Simulation summary

When rhombohedral Sn₄SSeTe₂ (R3̄m) (at p = 3 GPa) is calculated with LDA, the lowest ω_opt(Γ) (< 0 if imaginary) is 40.58 cm-1.
We ran r2SCAN on orthorhombic SrInAgSe₃ (Cmcm) (using the SrYAgSe₃ cell parameters) and found that its calculated energy band gap is 0.36 eV.
We ran N12 on tetragonal Ni₂CuIn (I4/mmm) and found that its resistivity–mean free path product in the basal plane is 12.94 10⁻¹⁶ Ω m² and its product of resistivity and electron mean free path along the c direction is 6.710 10⁻¹⁶ Ω m².
We ran MACE-MPA-0 (machine-learned potential) on trigonal Cd₂Zn₂SSe₃ (P3m1) and found that its shear modulus (VRH average) is 18.23 GPa, its VRH Young's modulus is 48.71 GPa, its elastic constant C11 is 74.28 GPa, its elastic constant C12 is 39.41 GPa, its elastic constant C13 is 30.28 GPa and its elastic constant C33 is 97.26 GPa.
We ran r2SCAN on orthorhombic Ag₂GeTe₂Se (Cmc2₁) and found that its enthalpy of formation is -0.12 eV/atom.
When NaAcSbH (P-6m2) is calculated with TASK, the electron effective mass m* is 0.28 m_e.
When orthorhombic WMoPt₂ (Pmm2) is calculated with TM, the electronic DOS in a window of about ±0.2 eV centered on the Fermi energy is 0.691 states/eV per atom and the mean magnitude of the group velocity on the Fermi surface is 3.760 10⁵ m/s.
When trigonal La₂STeH₂ (P3̄m1) is calculated with LDA, the cell volume per atom is 19.3 Å³/atom.
When monoclinic K₃Y₂LuTe₆ (C2/m) is calculated with DD-r2SCANH, the calculated energy band gap is 2.54 eV.
We ran PBEsol on tetragonal In₂Ga₃As₅ (I4̄m2) and found that its enthalpy of formation is -0.25 eV/atom.
As measured, unstrained MgTe (phase not stated) has a zone-centre TO phonon of 235 cm⁻¹ (300 K, Raman spectroscopy). We ran PBEsol on MgTe (F-43m) (+1% uniaxial strain along [001]) (remark: without LO-TO splitting) and found that its highest Γ-point phonon frequency is 239 cm-1.
Experimentally, InGa3N4 (alloy, P63mc) has a band gap of 2.55 eV (film, 105 nm, 295 K, optical transmission). When tetragonal InGa₃N₄ (P4̄m2) (ε_[100] = +0.75%, uniaxial) is calculated with SCAN0, the calculated energy band gap is 2.89 eV.
We ran HSE06 on Zr3As2O3 (Cmcm) and found that its calculated energy band gap is 0.76 eV.
When monoclinic NiW₃B₄ (Cm) (under +3.6% shear between [100] and [010]) is calculated with PBEsol, the electronic DOS in a window of about ±0.2 eV centered on the Fermi energy is 0.387 states/eV per atom, the E(ε) − E(0) is 7.523 meV/atom and the shear stress is 6.826 GPa.
When rhombohedral SrAlInSnO₆ (R3) (-1% (112̄0) biaxial strain) is calculated with HLE16, the calculated energy band gap is 4.06 eV.
We ran rVV10 on TaSe2 (R-3m) and found that its lowest ω_opt(Γ) (< 0 if imaginary) is 136.0 cm-1.
We ran r2SCAN on cubic TaNiCu₄ (F4̄3m) and found that its density is 11.13 g/cm³, its mean NN distance is 2.482 Å, its lattice parameter a is 6.655 Å and its mean distance between the nickel site and the 16 closest atoms is 2.789 Å.
We ran PBE0 on tetragonal In₂Al₃P₅ (I4̄m2) (at p = 2 GPa) (remark: without LO-TO splitting) and found that its highest Γ-point phonon frequency is 468 cm-1.
When rhombohedral Li₂CaMgBr₆ (R3) is calculated with PBEsol, the hole conductivity effective mass (directional harmonic mean) is 0.920 m_e, the shear modulus (VRH average) is 13.12 GPa, the VRH Young's modulus is 33.98 GPa, the elastic constant C11 is 43.48 GPa, the elastic constant C12 is 18.70 GPa and the elastic constant C13 is 19.31 GPa.
We ran PBEsol on tetragonal TiPtAuLi (I4̄m2) (using the TiPtAuCu cell parameters) and found that its lowest ω_opt(Γ) (< 0 if imaginary) is 84.77 cm-1.
We ran rVV10 on monoclinic ZnN₆ (P2₁/c) (-1% (001) biaxial strain) and found that its lowest ω_opt(Γ) (< 0 if imaginary) is 32.24 cm-1.
We ran PBEsol on trigonal Mg₃Zn₃S₅Se (P3m1) and found that its low-frequency dielectric constant is 8.1.
We ran HSE06 on Ba3In4O9 (R-3) (on the lattice of Ba3Sc4O9) and found that its calculated energy band gap is 3.50 eV.
We ran PBEsol on BaSr2Tl3S3Cl3 (Cm) (+1% biaxial strain in the (001) plane) and found that its cell volume per atom is 31.2 Å³/atom.